* cubic TaCoSi in F-43m: LDA (VWN) electron effective mass m* 1.47 m0
* trigonal Mo4SeTe7 in P3m1, -2.4% equibiaxial strain in (0001): r2SCAN+rVV10 (remark: doubtful: two programs disagree under rev-vdW-DF2) electron effective mass m* 0.51 m0
* Hf2WAl2Ga in C2/m, +2.25% shear strain between [001] and [010]: PET-MAD-S 1.6 (machine-learned potential) energy difference ΔE with respect to the unstrained lattice 2.094 meV per atom, τ_shear 1.778 GPa
* tetragonal TaNbS8 in P422: TPSS DOS within ~0.2 eV of E_F 0.205 states/eV per atom
* Ga3AlNSb3 in Pmm2: PET-OMat-S (machine-learned potential) lowest optical phonon frequency at Γ (imaginary shown as negative) -42.51 cm-1
* tetragonal Ta4FeP in P4/mcc, -2.4% equibiaxial strain in (001): r2SCAN ε_⊥ (normal to the (001) plane) 2.137 %
* tetragonal Ca4BiSe2Cl in I4/mmm: SCAN+rVV10 (remark: doubtful) hole conductivity effective mass (directional harmonic mean) 0.406 m0
* trigonal Ta2WMoN4 in P3m1: r2SCAN-L volume per atom 11 Å^3/atom
* monoclinic Ni4Co2AuIn3 in Pm, -0.75% equibiaxial strain in (001): r2SCAN DOS within ~0.2 eV of E_F 0.596 states/eV per atom, spin polarization P close to the Fermi level -28.54 %, maximum local spin moment 2.058 μ_B
* orthorhombic Fe2Pd3Pt2Ni in Amm2, -4.5% [010] uniaxial strain: r2SCAN volume per atom 14 Å^3/atom
* trigonal Sn2WMoSe8 in P3m1: rev-vdW-DF2 DOS within ~0.4 eV of E_F 0.297 states/eV per atom
* LiHg2AlSe4 in I-4: vdW-DF3-opt2 electron effective mass m* 0.12 m0
* tetragonal SrPd2Sn2 in P4/nmm: SCAN+rVV10 volume per atom 23 Å^3/atom
* Pb3MgSe4 in I4/mmm: PBEsol (remark: without LO-TO splitting) highest Γ-point phonon frequency 217 cm-1
* orthorhombic Mg5In in Amm2: HSEsol volume per atom 22 Å^3/atom
* trigonal In6N3PAs2 in P3m1, P3m1 atomic arrangement with 8% mixed pairs: r2SCAN calculated density 5.983 g/cm3, mean nearest-neighbour (NN) spacing 2.305 Å, cell parameter a 3.886 Å, lattice constant c 38.70 Å
* LuRu2GaC in Cmcm: rVV10 DOS within ~0.2 eV of E_F 0.472 states/eV per atom
* orthorhombic Mn3PtNi2 in Pmma: TM (remark: doubtful: it includes the strain energy of another functional's geometry) heat of formation -0.1 eV/atom
* BaSrLaTaO6 in Cm, -3% uniaxial strain along [001]: HSE06 cell parameter a 10.31 Å, b-axis length 6.121 Å, lattice constant c 5.894 Å, calculated density 6.875 g/cm3, mean nearest-neighbour (NN) spacing 2.138 Å, minimum first-shell coordination distance d_min of La 2.346 Å
* tetragonal Pt4Se in P-42_1c: r2SCAN cell parameter a 5.498 Å, lattice constant c 5.365 Å, calculated density 17.60 g/cm3, mean nearest-neighbour (NN) spacing 2.546 Å
* orthorhombic MoZr2TiN2 in Amm2: mBEEF DOS within ~0.2 eV of E_F 0.514 states/eV per atom
* monoclinic potassium gold(III) chloride in P2_1/c: r2SCAN heat of formation -1.1 eV/atom [expt.: formation enthalpy = -609 kJ/mol (isoperibol solution calorimetry)]
* trigonal Ti3VC2P2 in P-3m1, +2.4% [0001] uniaxial strain: r2SCAN volume per atom 12 Å^3/atom
* Sc2ZrTaN4 in P2/m: TASK DOS within ~0.2 eV of E_F 0.259 states/eV per atom
* TlSe-type InGaSe2: LDA volume per atom 24 Å^3/atom
* hexagonal NbMnC in P-62m, at the lattice parameters of HfMnC: PBEsol DOS within ~0.2 eV of E_F 0.674 states/eV per atom
* cubic Mg6PbO8 in Fm-3m: r2SCAN (remark: doubtful) hole conductivity effective mass (directional harmonic mean) 1.470 m0
* Sr2MgCl6 in C2/m: HSE06 calculated E_g 5.7 eV
* tetragonal LaIr2Zn2 in I4/mmm: PBEsol (remark: without LO-TO splitting) highest Γ-point phonon frequency 196 cm-1
* monoclinic Ba2MnP2O8 in C2/m, -1.6% equibiaxial strain in (001): PBEsol maximum local spin moment 4.155 μ_B, energy difference ΔE with respect to the unstrained lattice 3.974 meV per atom, mean in-plane stress σ_∥ (positive = tensile) -2.533 GPa
* monoclinic C10H4N2S2 in P2_1/c: r2SCAN+D3(BJ) electron effective mass m* 2.47 m0
* orthorhombic NiAuSn8 in C222, -3% equibiaxial strain in (001): PET-OMat-S (machine-learned potential) energy difference ΔE with respect to the unstrained lattice 13.69 meV per atom, mean in-plane stress σ_∥ (positive = tensile) -3.072 GPa